Relaxed structures from a DFT study of rutile GeO2 (P42/mnm) with H on 3.12% of the O sites (2.2×10²¹ cm⁻³); periodic array of neutral dopants, at the undoped r2SCAN lattice

They can include metastable forms, forms that only their symmetry keeps from distorting, and reference structures, such as a clean host or a free molecule. Many lattices were held, and may come from another functional.

A doped cell (Ge16HO31), relaxed in r2SCAN on the undoped crystal's lattice:
{"group": "Fmm2", "cell": {"a": 11.48, "b": 12.478, "c": 12.478}, "sites": [["Ge", "4a", 0, 0, 0.0123], ["Ge", "4a", 0, 0, 0.4993], ["Ge", "8b", 0.25, 0.25, 0.2506], ["Ge", "8c", 0, 0.2491, 0.2501], ["Ge", "8d", 0.1259, 0, 0.2531], ["Ge", "8d", 0.126, 0, 0.7464], ["Ge", "8d", 0.2495, 0, 0.9991], ["Ge", "16e", 0.1248, 0.249, 0.4999], ["H", "4a", 0, 0, 0.8377], ["O", "4a", 0, 0, 0.1572], ["O", "4a", 0, 0, 0.3487], ["O", "4a", 0, 0, 0.6509], ["O", "8b", 0.25, 0.25, 0.0975], ["O", "8b", 0.25, 0.25, 0.4029], ["O", "8c", 0, 0.2488, 0.4026], ["O", "8c", 0, 0.2494, 0.0974], ["O", "8d", 0.2484, 0, 0.152], ["O", "8d", 0.2493, 0, 0.8476], ["O", "16e", 0.1228, 0.0967, 0.9972], ["O", "16e", 0.1239, 0.1524, 0.751], ["O", "16e", 0.1253, 0.1524, 0.2502], ["O", "16e", 0.1255, 0.0971, 0.5002]]}
